{"formula": "V7Si", "sg": "I4/mmm", "xc": "PBEsol", "volume [Å³/atom]": 12.8}
{"formula": "hexagonal Mn2Ge", "sg": "P6_3/mmc, No. 194", "case": "-3% uniaxial strain along [0001]", "xc": "mBEEF", "remark": "doubtful", "volume [Å³/atom]": 13.1}
{"formula": "trigonal TiMoSi2C4", "sg": "P3m1, No. 156", "xc": "HISS", "volume [Å³/atom]": 11.4}
{"formula": "RbCoGaF6", "sg": "P-31m", "xc": "PBEsol", "volume [Å³/atom]": 16.7}
{"formula": "orthorhombic Nb6AgHg3", "sg": "Amm2, No. 38", "xc": "HSE06", "volume [Å³/atom]": 18.7}
{"formula": "rhombohedral B5PAs3Sb", "sg": "R3m, No. 160", "case": "+3% biaxial strain in the (10-10) plane", "xc": "HSE06", "volume [Å³/atom]": 14.7}
{"formula": "corundum-type Mg4Ta2O9", "sg": "P-3c1, No. 165", "case": "+1.5% biaxial strain in the (0001) plane", "xc": "PBEsol", "volume [Å³/atom]": 11.0, "lab value": "unstrained Mg4Ta2O9 (P-3c1): volume 10.82 Å³/atom (diffraction)"}
{"formula": "orthorhombic niobium digermanide (NbGe2)", "sg": "Pnma, No. 62", "xc": "HSE12", "volume [Å³/atom]": 16.7}
{"formula": "ZrTi5S8", "sg": "Cmmm", "case": "-1.5% uniaxial strain along [001]", "xc": "MACE-MPA-0 (machine-learned potential)", "volume [Å³/atom]": 16.8}
{"formula": "trigonal Zr3NbGa2C2", "sg": "P-3m1, No. 164", "case": "P-3m1 order with 17% unlike pairs", "xc": "PBEsol", "volume [Å³/atom]": 15.9}
{"formula": "trigonal Sc2N3", "sg": "P-3m1, No. 164", "xc": "LDA", "remark": "doubtful: it relaxed to a cell whose proportions differ from the given one's by over 8%", "volume [Å³/atom]": 10.9}
{"formula": "orthorhombic Sn6SiGe3", "sg": "Imm2, No. 44", "case": "at 2 GPa", "xc": "PBEsol", "volume [Å³/atom]": 28.4}
{"formula": "MoB", "sg": "I41/amd", "case": "at 10 GPa", "xc": "PET-OMat-S (machine-learned potential)", "volume [Å³/atom]": 10.1, "lab value": "MoB (I41/amd) at ambient pressure: volume 10.23 Å³/atom (diffraction)"}
{"formula": "trigonal Sc6AsN5", "sg": "P31m, No. 157", "case": "+1% biaxial strain in the (0001) plane", "xc": "r2SCAN", "volume [Å³/atom]": 15.8}
{"formula": "rhombohedral MgPb3Se2Te2", "sg": "R3m, No. 160", "case": "-3% biaxial strain in the (10-10) plane", "xc": "PBEsol", "volume [Å³/atom]": 28.0}
{"formula": "orthorhombic Ag6Cu2Zn", "sg": "Fmmm, No. 69", "xc": "HSE12s", "volume [Å³/atom]": 16.3}